Simulation summary

gadolinium molybdate (Gd2Mo3O12) [C2/c]
functional: HSE06
calculated band gap: 4.70 eV

La4SbTe7 [P-4m2]
functional: r²SCAN+rVV10
bulk modulus: 60 GPa

intermetallic CaPr2 (103) surface [I4/mmm]
functional: r2SCAN
surface energy: 0.70 J/m²

strontium lutetium copper sulfide (SrLuCuS3) [Cmcm]
functional: HSE06
calculated band gap: 2.23 eV

titanium carbide (Ti6C5) [P-3m1]
functional: r2SCAN
density: 4.75 g/cm³
energy above competing phases: 72 meV/atom
cohesive energy: 6.93 eV/atom
states at Fermi level: 0.35 per eV per atom

iron gallium boride (Fe6Ga2B) [P-62m]
functional: PBEsol
mean spin polarisation of a current that phonons alone scatter: 89 %
largest spin polarisation along any direction of a current that phonons alone scatter: 92 %
size of the mean spin polarisation of a current that phonons alone scatter: 89 %
phonon-limited resistivity at 300 K along the best direction: 14.59 μΩ cm

gadolinium palladium silicide (GdPdSi3) [P2/m]
functional: r²SCAN+rVV10, with independent particles
film's extinction coefficient k at 193 nm: 2.16
film's refractive index n at 193 nm: 1.53

Y4Pd3Ga [Pmm2]
functional: r2SCAN
shear modulus: 27 GPa
Young's modulus: 72 GPa

tetragonal thallium indium telluride
functional: r²SCAN+rVV10
volume: 32.8 Å³ per atom
experimental value: volume 32.28 Å³/atom (diffraction)

ordered Hg0.5Zn0.5S (11-20) surface [R3m]
functional: r²SCAN+rVV10
ionization energy: 5.90 eV

Zn3Te2Se [Imm2]
functional: r²SCAN+rVV10
magnetic moment: 0.00 μB per atom

Mg2CdZn2Te5 [I-4m2]
functional: DD-r²SCANH with spin-orbit coupling
calculated band gap: 2.42 eV

scandium sulfide (Sc6S5) [C2/m]
functional: r²SCAN, from the optical spectrum
plasma energy of the free electrons: 2.43 eV

potassium cobalt oxide (KCoO2) [P4/nmm]
functional: r2SCAN
calculated band gap: 1.42 eV

cadmium orthogermanate (Cd2GeO4) [Imma]
functional: HSE06
formation energy: -1.31 eV per atom

silver indium sulfide (AgIn5S8) [R-3m]
functional: r²SCAN+rVV10
density: 4.89 g/cm³
energy above competing phases: 44 meV/atom
cohesive energy: 3.62 eV/atom
experimental value: AgIn5S8 (spinel, Fd-3m): density 4.85 g/cm³ (directly measured, not X-ray)

Ba4SbCl5 [Immm]
functional: HSEsol
static dielectric constant: 8.8

cesium neodymium zinc telluride (CsNdZnTe3) [Cmcm]
functional: r²SCAN+rVV10
lattice thermal conductivity along a at 300 K by the Boltzmann equation in r2SCAN: 1.52 W/(m K)
lattice thermal conductivity along b at 300 K by the Boltzmann equation in r2SCAN: 0.40 W/(m K)
lattice thermal conductivity along c at 300 K by the Boltzmann equation in r2SCAN: 0.88 W/(m K)
free path beyond which half of the heat is carried at 300 K by the Boltzmann equation in r2SCAN: 12.5 nm
mean lattice thermal conductivity with one isotope of each element at 300 K by the Boltzmann equation in r2SCAN: 0.94 W/(m K)
share of the heat-carrying phonons' scattering that is by four-phonon collisions at 300 K by the Boltzmann equation in r2SCAN: 11.7 %

sphalerite (zinc(II) sulfide), temperature: 600, bands: hse06, carriers: electrons, doping: 19
functional: phonons at Γ and the response to a field (r²SCAN+rVV10)
static permittivity, as AMSET was given it: 8.4
polar phonon's effective energy: 43 meV

hafnium gallium nitride (Hf2GaN) [P63/mmc], (20-21) facet
functional: r²SCAN+rVV10
surface energy: 2.09 J/m²

bismuth niobium oxide (Bi6NbO12) [R-3]
functional: r2SCAN
magnetic moment: 0.00 μB per atom

Er2Pd3Ga5 [Cmc21], (010) surface
functional: r2SCAN
surface energy: 1.22 J/m²

La3B2N5 [P21/c]
functional: r2SCAN
calculated band gap: 1.44 eV

CGSe (CuGaSe2) [P-4m2]
functional: HSE06
volume: 22.1 Å³ per atom
experimental value: CuGaSe2 (I-42d): volume 21.76 Å³/atom (293 K, diffraction)